Computed values

magnesium zinc oxide (MgZn<sub>3</sub>O<sub>4</sub>) [P-43m, No. 215], uniaxial strain ∥ [001]: -4.5%, transverse dimensions constant / MN15 / calculated E<sub>gap</sub> 4.90 eV; vs measured: MgZn3O4 (alloy, P63mc): band gap 3.83 eV (film, optical absorption)